First-principles data

A 2D slab of Hf4ZrSe10 was studied in r²SCAN, where its a-axis length equals 6.549 angstrom, its b-axis lattice constant equals 18.91 angstrom, its average nearest-neighbour interatomic distance equals 2.676 angstrom, its distance between the outermost atomic planes equals 3.111 angstrom, its d_min(Zr–first shell) equals 2.696 angstrom and its longest Zr bond length in the first coordination shell equals 2.696 angstrom.
Na2H4AlO4Cl [P4/nmm] was studied in PBEsol, where its cell volume per atom equals 11.7 Å³/atom.
hafnium pentatelluride [Cmcm, #63] was studied in r²SCAN+D3(BJ), where its formation energy per atom equals -0.51 eV atom⁻¹.
Ge3Si2C [P3m1, #156] (+3% uniaxial deformation along [0001]) was studied in LDA, where its calculated bandgap energy equals 0.00 eV.
BaGdGe2 [Cmcm, #63] was studied in PBEsol, where its magnetic moment equals 1.88 μ_B/atom.
Within v2-sregTM, ZrTiZnGa [I-4m2, #119] (-1.2% biaxial strain parallel to (001)) is found to have an electronic DOS in a window of about ±0.2 eV centered on the Fermi energy of 0.792 states/eV per atom and an average Fermi velocity of 3.248 10⁵ m/s.
La4IrRh3Au2 [Cm, #8] (+0.75% uniaxial deformation along [100]) was studied in r²SCAN, where its cell volume per atom equals 23.3 Å³/atom.
Within PBEsol+D3, CuAgF2 [Pmma] (remark: doubtful: it relaxed to a cell whose proportions differ from the given one's by over 8%) is found to have a formation energy per atom of -0.80 eV atom⁻¹.
Within TASK, Mg4Zn4S7Se [P3m1] (+3% biaxial strain in the (10-10) plane) is found to have a calculated bandgap energy of 3.37 eV.
Within r²SCAN+D3(BJ), C12H11Cl3CoN6 [P-1, #2] (remark: doubtful: two programs disagree under rVV10) is found to have an a-axis length of 6.678 angstrom. When C12H11Cl3CoN6 (P-1) is measured, a = 6.717, b = 9.674, c = 12.513 Å (single crystal, 100 K, single-crystal X-ray diffraction, on the paper's own axes).
Ge7Si [P-4m2, #115] (+1% uniaxial deformation along [100]) was studied in PET-OMAD-S (machine-learned potential) (remark: without LO-TO splitting), where its ω_max(Γ) equals 377 cm⁻¹.
Within rev-vdW-DF2, LiCuCl3 [Cmc21] is found to have a cell volume per atom of 20.0 Å³/atom.
CrFe5Al2 [I4/mmm] (+2.4% uniaxial strain along [001], other dimensions held) was studied in LDA, where its strain energy equals 5.783 meV/atom and its uniaxial tensile stress (negative in compression) equals 7.156 GPa.
NaLuO2 [I4_1/amd, #141] was studied in r²SCAN, where its calculated smallest direct gap equals 4.598 eV.
Within HSE06, potassium carbodiimide [I4/mmm, #139] is found to have a formation energy per atom of -0.47 eV atom⁻¹.
Within r²SCAN, LaRuC2 [Amm2, #38] is found to have an electronic DOS in a window of about ±0.2 eV centered on the Fermi energy of 0.388 states/eV per atom, an average Fermi velocity of 3.956 10⁵ m/s and a total-energy difference E − E_Cmcm of 16.94 meV/atom.
Within PBEsol+DMFT, Ca2AlCrF10 [P-1, #2] (at a pressure of 6 GPa) is found to have a maximum long-time d-shell magnetic moment in the paramagnetic phase of 2.932 μB and a maximum instantaneous local moment of a d shell of 3.015 μB.
Rb4HfS4 [I-42m, #121] was studied in HSE06, where its a-axis length equals 7.850 angstrom, its lattice constant c equals 13.47 angstrom, its D_calc equals 2.596 g/cc and its average nearest-neighbour interatomic distance equals 2.765 angstrom.
Within PBEsol, CaGeAs2 [I-42d] is found to have a cell volume per atom of 24.9 Å³/atom.
Within OFR2, MgIrRuCoC [Pmmm, #47] is found to have an electronic DOS in a window of about ±0.2 eV centered on the Fermi energy of 0.636 states/eV per atom.
Within r²SCAN, FeIr3 [Pm-3m] (+0.8% uniaxial strain along [001]) is found to have a magnetic moment of 0.00 μ_B/atom.
C10H6Te2 [P-1, #2] (-2.4% biaxial strain parallel to (001)) was studied in HSE06+D3, where its a-axis length equals 5.672 angstrom, its b-axis lattice constant equals 7.945 angstrom, its lattice constant c equals 10.49 angstrom, its D_calc equals 2.783 g/cc, its average nearest-neighbour interatomic distance equals 1.260 angstrom and its d_min(H–first shell) equals 1.080 angstrom.
Within AM05, PtAg3 [Pm-3m, #221] (sheared by +1.2% between the [001] and [110] axes) is found to have a calculated bandgap energy of 0.00 eV.
FeMnPt3Ni [P4mm, #99] (at a pressure of 2 GPa) was studied in PBEsol (remark: not the ground state; doubtful), where its E_MAE (easy axis > 0) equals 0.619 meV/atom and its MAE per unit volume (positive for easy-axis anisotropy) equals 7.486 MJ/m³.
Within MACE-MPA-0 (machine-learned potential), Y4In3GaO12 [P-1, #2] is found to have a lowest optical phonon frequency at Γ (imaginary shown as negative) of 75.08 cm⁻¹.
Within HSEsol, Tl2ZnF4 [I4/mmm, #139] (-1% biaxial strain parallel to (001)) is found to have a calculated bandgap energy of 4.73 eV.
Within r²SCAN+D3(BJ), bismuth diselenide [C2/m, #12] (+0.75% biaxial strain parallel to (001)) is found to have a hole conductivity effective mass (directional harmonic mean) of 0.245 m0, a strain energy of 0.947 meV/atom and a mean in-plane stress (negative in compression) of 0.764 GPa.
Yb4P2O [I4/mmm, #139] was studied in PBEsol (remark: without LO-TO splitting), where its ω_max(Γ) equals 443 cm⁻¹.
Within r²SCAN, Mn3Pt [Pm-3m, #221] (remark: not the ground state; doubtful) is found to have a cell volume per atom of 15.2 Å³/atom.
Within r²SCAN, CdSnMg2O4 [Pmm2] is found to have an optical transition energy (median) of 4.699 eV.
Al2Se3S2 [Cm, #8] (at the lattice parameters of Ga2Se3S2) was studied in HSE06, where its calculated smallest direct gap equals 3.002 eV, its modulus of rigidity (Hill average) equals 19.42 GPa, its E_VRH equals 40.58 GPa, its VRH Poisson's ratio equals 0.045, its longitudinal wave speed c_L in a polycrystal equals 3.435 km s⁻¹ and its transverse sound velocity v_t of the polycrystalline aggregate equals 2.371 km s⁻¹.
Within PET-OMAD-S (machine-learned potential), Nb4Al3 [I4/mmm, #139] is found to have a bulk elastic modulus of 129 GPa.